crystal & space group & case & method & remark & highest optical phonon frequency at Γ [cm-1] & lab value \\
\hline
ordered SnS₀.₂₅Se₀.₇₅ & R3̄m & - & PBEsol & without LO-TO splitting & 200 & - \\
TiHf₂N & Cmmm & - & HSE06 & without LO-TO splitting & 681 & - \\
AgNa₂F₃ & Immm & - & PBEsol & without LO-TO splitting & 285 & - \\
L12 Pd₃Fe & Pm3̄m & - & LDA & without LO-TO splitting & 234 & - \\
SnZn4Te5 & P3m1 & - & PBEsol & without LO-TO splitting & 192 & - \\
NbCuO₃ & C2/m & +2% equibiaxial strain in (001), other strain components zero & MACE-MPA-0+D3(BJ) (machine-learned potential) & without LO-TO splitting & 852 & - \\
BiNbZr & I4/mmm & - & PBEsol & without LO-TO splitting & 217 & - \\
AuRbF₆ & R3̄ & - & r²SCAN & without LO-TO splitting & 623 & - \\
stannite SnCdCu₂S₄ & - & under uniaxial strain of +2.4% in the [001] direction & r²SCAN & without LO-TO splitting & 342 & - \\
ordered Hg₀.₅Cd₀.₅S & Cm & - & HSE06 & without LO-TO splitting & 294 & - \\
SrInAlTe4 & P4/nbm & - & PET-MAD-S 1.6 (machine-learned potential) & without LO-TO splitting & 324 & - \\
Y2AsN & P4/mmm & - & PET-OMat-S (machine-learned potential) & without LO-TO splitting & 278 & - \\
cubic perovskite SrFeO3 & Pm-3m & +3% biaxial strain in the (110) plane & SevenNet-0 (machine-learned potential) & without LO-TO splitting & 475 & unstrained SrFeO3 (cubic perovskite, Pm-3m): highest zone-centre phonon = 559 cm⁻¹ (300 K, far-infrared ellipsometry) \\
B₄PAsSb₂ & Amm2 & - & PET-OMAD-S (machine-learned potential) & without LO-TO splitting & 688 & - \\
Hf₂LiN₃ & P3̄m1 & - & PBEsol & without LO-TO splitting & 646 & - \\
CdZn3S3Te & Cm & +3% uniaxial strain along [100], other dimensions held & revPBE0 & without LO-TO splitting & 283 & - \\